Simulation summary

GGA-PBE predicts that marcasite-type RuAs2 in Pnnm has a hole mass (harmonic mean over directions) of 0.283 m_e. GGA-PBE gives Hf2N2O in I4/mmm a calculated band gap of 2.04 eV. HSE06 hybrid DFT predicts that ordered MgS0.4Se0.6 in I-4m2 has a calculated band gap of 3.70 eV. B3LYP predicts that PbSi7C8 in P3m1 has a calculated smallest direct gap of 2.162 eV. DFT-LDA predicts that CuInSn2O6 in Pmm2 has a density of states within about 0.2 eV of the Fermi level of 0.280 states/eV per atom, a spin polarisation near the Fermi level of -64.07 % and a largest spin moment on one atom of 0.180 μB. GGA-PBEsol gives a two-dimensional crystal of ordered GaSe0.25S0.75 (in-plane uniaxial ε = +1.6%, ⊥ shortest lattice translation) (remark: doubtful) a hole mass (harmonic mean over directions) of 2.608 m_e. DFT-LDA predicts that a sheet of W2ReMoO8 (+1.5% biaxial strain in its plane) has a work function of 5.26 eV. PBE+D3(BJ) predicts that In3As2Sb in P3m1 has a formation energy of -0.12 eV/atom. In experiments on WS2 (P63/mmc), the smallest direct gap is 1.97 eV (roughly, as the A exciton's energy, at an unstated temperature, by spectroscopic ellipsometry, on exfoliated multilayer flakes). GFN1-xTB (tight binding) gives WS2 in P63/mmc (+2.4% uniaxial strain along [11-20], other dimensions held) a calculated smallest direct gap of 1.956 eV. DFT-LDA gives PtCuSn2 in P-3m1 a density of states within about 0.2 eV of the Fermi level of 0.340 states/eV per atom and a mean Fermi velocity of 9.792 10⁵ m/s. In experiments on RbVCl3 (P63/mmc), the volume is 25.77 Å³/atom (diffraction). GGA-PBE predicts that RbVCl3 in P63/mmc has a volume of 27.6 Å³/atom. PET-OMat-S (machine-learned potential) predicts that Ti3IrSi4 in Pm has a formation energy of -0.63 eV/atom. GGA-PBEsol predicts that Ni4As3Bi in Pmm2 (-1.5% uniaxial strain along [100]) has a density of states within about 0.2 eV of the Fermi level of 0.624 states/eV per atom. When unstrained Cs2MnS2 (Ibam) is measured, the volume is 33.54 Å³/atom (diffraction). GGA-PBE predicts that Cs2MnS2 in Ibam (uniaxial [001] strain of -1%) has a volume of 33.9 Å³/atom. In experiments on Ti2N (P42/mnm), the volume is 12.37 Å³/atom (diffraction). PET-OMat-S (machine-learned potential) gives ε-Ti2N a volume of 12.4 Å³/atom. MACE-MPA-0 (machine-learned potential) predicts that Cd4SSeTe2 in Pm (at 4 GPa) has a volume of 29.8 Å³/atom. HSE06@PBE gives Ga3Al3P5As in Pmm2 (uniaxial [100] strain of -0.5%) a calculated band gap of 2.08 eV. vdW-DF-cx predicts that CsAgF3 in I4/mcm has a calculated band gap of 0.00 eV. rev-vdW-DF2 gives AlB5Sb6 in Pm (remark: doubtful: the gap is so narrow that the bands may be crossed or inverted) a calculated smallest direct gap of 0.197 eV. GGA-PBE gives NiAl2 in Immm (-1.6% biaxial strain in the (001) plane) a longest distance from Ni to its first shell of neighbours of 2.804 Å and a strain normal to the (001) plane of 2.090 %. GGA-PBEsol predicts that TaNbMo2 in P2/m (+2.4% uniaxial strain along [100]) has a lattice constant a of 2.869 Å, a lattice constant b of 4.423 Å, a lattice constant c of 5.258 Å, a density of 11.77 g/cm³, a mean distance to the nearest neighbour of 2.730 Å and a shortest distance from Ta to its first shell of neighbours of 2.734 Å. When HgS (F-43m) is measured, the volume is 25.05 Å³/atom (diffraction). GGA-PBEsol predicts that HgS in P63mc has a volume of 25.5 Å³/atom. HSEsol gives tetragonal PbTiO3 (keeping the BaTiO3 lattice) a calculated smallest direct gap of 3.546 eV. Measurements on unstrained CdF2 (Fm-3m) find a density of 6.33 g/cm³ (298 K). GGA-PBEsol predicts that fluorite CdF2 in Fm-3m (uniaxial [110] strain of -4.5%) has a density of 6.411 g/cm³, a mean distance to the nearest neighbour of 2.290 Å, a shortest distance from F to its first shell of neighbours of 2.290 Å, a longest distance from F to its first shell of neighbours of 2.375 Å and a mean transverse strain of 1.912 %.